Formula; Space group; System; Method; Remark; Result; measured
In₄AsN₃; P4̄3m; -; DFT (LDA); -; volume 17.9 Å³ per atom; -
ReSSe; -; two-dimensional crystal; DFT (r2SCAN); -; density of states within about 0.2 eV of the Fermi level 1.020 states/eV per atom; -
niobium pentoxide (Nb₂O₅); I4/mmm; -; DFT (PBEsol); -; formation energy -2.67 eV per atom; Nb2O5 (phase not stated): formation enthalpy = -1940 kJ/mol (298 K)
Fe₄Co₃Pt; Cmmm; -; DFT (PBE); -; "lattice constant a 5.847 Å; lattice constant b 11.61 Å; lattice constant c 2.867 Å; density 10.16 g/cm³; mean distance to the nearest neighbour 2.475 Å; shortest distance from Co to its first shell of neighbours 2.448 Å"; -
Ti₃B₂Si; P6₃/mmc; -; DFT (PBE); -; "lattice constant a 3.148 Å; lattice constant c 18.41 Å; density 4.063 g/cm³; mean distance to the nearest neighbour 2.299 Å; shortest distance from Si to its first shell of neighbours 2.704 Å; longest distance from Si to its first shell of neighbours 2.704 Å"; -
HfPtS₄; P2/m; -3.6% (100) biaxial strain; DFT (LDA); -; theoretical smallest direct gap 0.662 eV; -
Hf₃Ta₂Se₈Te₂; P3m1; -; PBE+D3(BJ); -; "density 8.360 g/cm³; mean distance to the nearest neighbour 2.664 Å; lattice constant a 3.628 Å; lattice constant c 31.09 Å; mean distance from the Ta site to its 6 nearest neighbours 2.628 Å"; -
ordered WSe₀.₅Te₁.₅; -; two-dimensional crystal; MS2; -; theoretical smallest direct gap 1.169 eV; -
Ga₄Te₂SeS; P3m1; -; PBE+D3(BJ); -; volume 26.5 Å³ per atom; -
CoRu3; R-3m; -; DFT (PBE); doubtful; volume 13.1 Å³ per atom; -
HfZr4O10; R-3m; at 15 GPa; DFT (r2SCAN); -; theoretical smallest direct gap 4.436 eV; -
ordered Hf₀.₂₅Ti₀.₇₅O₂; C2/m; +2% (100) biaxial strain; SCAN; -; theoretical band gap 2.31 eV; -
HfRuPtSi₂; I4̄m2; -; MS2; -; volume 15.2 Å³ per atom; -
dimanganese phosphide (Mn₂P); P6̄2m; -; DFT (PBEsol); -; volume 11.1 Å³ per atom; volume = 12.26 Å³/atom (diffraction)
Mn₂NiGaN; P4/mmm; +3.6% shear, axes [001] and [100]; vdW-DF-cx; -; "density of states within about 0.2 eV of the Fermi level 0.569 states/eV per atom; spin polarisation near the Fermi level -3.07 %; largest spin moment on one atom 1.603 μB; energy relative to the unstrained cell 2.690 meV/atom; shear stress 2.324 GPa"; -
zirconium silicate (ZrSiO₄); Cmmm; -; DFT (PBEsol); -; "lattice constant a 6.373 Å; lattice constant b 6.551 Å; lattice constant c 2.958 Å; density 4.929 g/cm³; mean distance to the nearest neighbour 1.857 Å; shortest distance from Si to its first shell of neighbours 1.776 Å"; ZrSiO4 (phase not stated): density = 4.68 g/cm³
SiC; P63/mmc; at 8 GPa; rev-vdW-DF2; without LO-TO splitting; highest zone-center phonon 1041 cm⁻¹; SiC (3-layer polytype, F-43m) at ambient pressure: highest zone-centre phonon = 795 cm⁻¹ (Raman)
Mg6ZnS7; R-3m; -; DFT (PBE); -; "density 2.918 g/cm³; mean distance to the nearest neighbour 2.602 Å; lattice constant a 3.687 Å; lattice constant c 63.16 Å; mean distance from the S site to its 6 nearest neighbours 2.606 Å"; -
LuYAl₂O₆; P4/mmm; -; SevenNet-0 (machine-learned potential); -; formation energy -3.20 eV per atom; -
Bi₂OSCl₂; P4̄m2; -; rev-vdW-DF2; -; hole mass (harmonic mean over directions) 0.744 m_e; -
lithium tetrafluoroaluminate (LiAlF₄); P4̄3m; -; HSE06@PBE; -; theoretical band gap 9.41 eV; -
NbSSe; P63mc; on the lattice of MoSSe; PBE+D3(BJ); -; "density of states within about 0.2 eV of the Fermi level 0.896 states/eV per atom; shear modulus (Hill average) 22.58 GPa; Young's modulus (Hill average) 61.11 GPa; elastic constant C11 192.9 GPa; elastic constant C12 72.77 GPa; elastic constant C13 16.80 GPa"; -
B1 strontium oxide; -; -; rev-vdW-DF2; -; volume 17.2 Å³ per atom; volume = 17.18 Å³/atom (diffraction)
CuPt-ordered GaP₀.₅As₀.₅; -; +0.8% [0001] uniaxial strain; DFT (PBE); without LO-TO splitting; highest zone-center phonon 332 cm⁻¹; -